Cs2Cu2ThS4 (#12); DFT-HSE06; volume: 26 Å³/atom
MoGaAl (I41/amd), (116) surface; DFT-r2SCAN; surface energy: 2.0 J/m2
CsY10Ni8Bi8Te4 (#6); r²SCAN+rVV10; magnetic moment: 0.0 μB/atom
Sc6Ta2C7(2 0 -1) (#12); DFT-r2SCAN; surface energy: 1.4 J/m2
Hf21HgGe2C14Sb12 (#148); DFT-r2SCAN; magnetic moment: 0.0 μB/atom
NiFe2(PO4)2 (P21/c); r²SCAN+U; bulk modulus: 101 GPa
Nb32Ge15B (Cm); DFT-r2SCAN; bulk modulus: 189 GPa
Hf2ReIr (P4/mmm), (201) surface; DFT-r2SCAN; work function: 3.8 eV
Ti13W2O32 (#25); r²SCAN+U; density: 4.91 g/cm³; energy above competing phases: 47 meV/atom
Mn4AlSi3N8 (#1), neutral nitrogen vacancy defect; r²SCAN with the RPA's correction; energy of a vacancy of N with the RPA's correction: 2.02 eV
In2WN4(21-31) (#148); DFT-r2SCAN; surface energy: 1.3 J/m2
YIn2Te4 (#166); r²SCAN+rVV10; formation energy: -0.8 eV/atom
Rb5AgP2 (#194); DFT-HSE06; computed least direct gap: 1.00 eV; computed band gap with spin-orbit coupling: 0.80 eV
Ac2Ti3O9 (#164); DFT-r2SCAN; shear modulus: 109 GPa; Young's modulus: 276 GPa
Ra2VO2N2H (#62); G0W0@r²SCAN; computed band gap by G0W0: 4.95 eV
CdInAsTe (#31), neutral cadmium vacancy defect; r²SCAN+rVV10; change of the net moment by a vacancy: 0.00 μB
HfSn4O10 (#65); DFT-r2SCAN; shear modulus: 100 GPa; Young's modulus: 259 GPa
CaBiN (#63), neutral nitrogen vacancy defect; r²SCAN+rVV10; change of the net moment by a vacancy: 0.00 μB
CsH2S3 (#1); r²SCAN+rVV10; formation energy: -0.5 eV/atom
MnPd12Au8In3(0001) (#156), slab: large; DFT-r2SCAN; adsorption energy of O by r2SCAN: 2.71 eV; adsorption energy of OOH by r2SCAN: 4.53 eV; adsorption energy of O less that of OOH by r2SCAN: -1.83 eV
CsRb2CaH5 (#71); an estimate of Ce³⁺'s light (r²SCAN+U ΔSCF and a learned potential's force constants); estimated Stokes shift of Ce³⁺: 0.30 eV; estimated width of each of Ce³⁺'s two emission bands at 300 K: 321 meV
orthorhombic nickel monosilicide(0 1 1) (#62), ISPIN = 1; DFT-PBEsol; surface energy: 1.9 J/m2
Ti12Pt2Au4C9 (C2/m); DFT-r2SCAN; magnetic moment: 0.0 μB/atom
Re5Al8 (I4/mmm); DFT-r2SCAN; shear modulus: 95 GPa; Young's modulus: 245 GPa
LiSiB (#62); DFT-r2SCAN; formation energy: -0.1 eV/atom
BaAl2Te4 (#97); r²SCAN+rVV10; volume: 35 Å³/atom [expt.: BaAl2Te4 (P4/nbm): volume 34.77 Å³/atom (diffraction)]
TaNiAs (#62); DFT-r2SCAN; density: 12.41 g/cm³; energy above competing phases: 36 meV/atom; cohesive energy: 5.61 eV/atom; states at Fermi level: 0.12 per eV per atom
La4Cu3RhO12 (#14); DFT-r2SCAN; largest atomic moment: 0.76 μB; magnetisation: 0.00 T
BaHf6N9(1 0 -2) (#10); DFT-r2SCAN (remark: perhaps lowered by a distortion); surface energy: 1.0 J/m2
2H-aluminum monophosphide; r²SCAN+rVV10; volume: 20 Å³/atom
CdSiN2 (#33), interstitial silver atom; r²SCAN, against HSE06's band edges; defect's deepest level, from the nearer band edge: 0.29 eV
Be13Se15 (Cm); r²SCAN+rVV10; share of the equilibrium shape on its main form of face: 60 %